First-principles data

Calculations on the (100) face of tetragonal In2Zn2Ca (space group I4/mmm, No. 139) with r2SCAN yield an E_vac − EF of 4.03 eV.
Calculations on the (100) face of orthorhombic AlSbTe (space group Pnma, No. 62) with r²SCAN+rVV10 yield a surface formation energy of 0.56 J m-2.
With r²SCAN+rVV10, we obtain for the (112) face of monoclinic Sn4AlInNa2 (space group Cc, No. 9) (remark: may be polar) a surface formation energy of 0.65 J m-2.
With r2SCAN, we obtain for orthorhombic VHfBiO6 (space group P21212, No. 18) a crystallographic density Dx of 7.68 g cm⁻³, an energy above the lowest-energy combination of other phases of 30 meV per atom and a cohesive energy Ec of 6.02 eV/atom.
Calculations on tetragonal In2PS (space group I41/amd, No. 141) with r2SCAN yield a bulk modulus K of 78 GPa.
With HSE06, we obtain for Ba4PtSb2 (space group I-42d) a computed smallest direct gap of 1.02 eV.
With r²SCAN+rVV10, we obtain for the (320) face of orthorhombic Mg2TeS (space group Pna21, No. 33) a surface formation energy of 0.55 J m-2.
Calculations on rhombohedral MoTiAg2O6 (space group R3, No. 146) with r²SCAN+U yield a volume per atom of 11.7 A^3/atom.
With r2SCAN, we obtain for KFeS2 (space group Pbca) a crystallographic density Dx of 2.67 g cm⁻³, an energy above the lowest-energy combination of other phases of 38 meV per atom and a cohesive energy Ec of 3.86 eV/atom. When KFeS2 (C2/c) is measured, the density is 2.563 g/cm³.
Calculations on FeB-type manganese monoboride (space group Pnma, No. 62) with Meep, on r²SCAN yield a contrast of the reticle's dense line/space pattern of 96.2 % and a two-pitch best-focus delta of the mask of 6.2 nm.
With HSE06, we obtain for monoclinic PdCdLa2O6 (space group P21/c, No. 14) a net magnetic moment μ of 0.00 μB per atom.
Calculations on cristobalite-like boron orthophosphate with r2SCAN yield a r2SCAN electronic dielectric constant of 2.53. Experimentally, it has an electronic permittivity of 2.7 (tetragonal I-4, single crystal, in the basal plane, 300 K, FTIR reflectivity).
With r²SCAN+U, we obtain for monoclinic HgCu2Rb4O4 (space group P21/c, No. 14) a bulk modulus K of 23 GPa.
With r²SCAN+U+rVV10, we obtain for GeVF8 (space group Pmna) a crystallographic density Dx of 3.87 g cm⁻³ and an energy above the lowest-energy combination of other phases of 10 meV per atom.
Calculations on cubic Cu7Mn (space group Fm-3m, No. 225) (double counting: following, bands: r2scan, kelvin: 600) with r²SCAN+DMFT at 600 K, paramagnetic, with an assumed rate for phonons yield a paramagnetic ρ_DMFT(600 K) of 25 uOhm cm and a paramagnetic DMFT Seebeck coefficient at 600 K of 14 μV K⁻¹.
With PBEsol, we obtain for hexagonal AlMgY (space group P63/mmc, No. 194) a shear modulus of elasticity of 43 GPa and an E of 103 GPa.
With r²SCAN, from the optical spectrum, we obtain for tetragonal Cs8Sb (space group I4/m, No. 87) an intraband plasma energy ħω_p of 1.78 eV.
Calculations on rhombohedral InSiSe3 (space group R-3, No. 148) with G0W0 with spin-orbit coupling yield a computed band gap Eg of 1.74 eV.
With HSE06+D3, we obtain for trigonal Mg(OH)Br (magnesium hydroxide bromide) (space group P3m1, No. 156) a net magnetic moment μ of 0.00 μB per atom.
Calculations on LiNbO2 (space group P63/mmc) with r²SCAN+rVV10 yield a crystallographic density Dx of 5.80 g cm⁻³, an energy above the lowest-energy combination of other phases of -123 meV per atom and a cohesive energy Ec of 6.16 eV/atom.
Calculations on orthorhombic NbTlO2Br2 (space group Amm2, No. 38) with r²SCAN+rVV10 yield a pressure coefficient of the mean refractive index of 23.61 10⁻³ per GPa, a largest stress-optical coefficient of 202 per TPa, a highest AO figure of merit for longitudinal acoustic waves of 59.55 10⁻¹⁵ s³/kg and a highest value of the Brillouin figure n⁷p²/(ρv) of 1594.2 10⁻⁹ m² s/kg.
With r2SCAN, we obtain for Gd5Sc3O12 (space group P-1) a bulk modulus K of 166 GPa.
Calculations on Re4IrAl2 (space group I4/mmm) with r2SCAN yield a crystallographic density Dx of 16.64 g cm⁻³, an energy above the lowest-energy combination of other phases of 67 meV per atom, a cohesive energy Ec of 6.71 eV/atom and a density of states at the Fermi energy of 0.45 per eV per atom.
Calculations on triclinic CuY3O6 (space group P-1, No. 2) with Boltzmann equation in the hybrid HSE06 yield a coherence fraction κC/κL at 300 K (HSE06, BTE) of 6.87 %, a HSE06 anisotropy ratio (max/min) of the lattice thermal conductivity at 300 K of 1.4, a smallest principal value of the lattice thermal conductivity tensor at 300 K (HSE06) of 5.09 W/m·K, a mean fractional phonon linewidth ⟨Γ/ω⟩ at T = 300 K from HSE06 of 3.2 % and an average κL at 300 K (HSE06, BTE) of 6.17 W/m·K.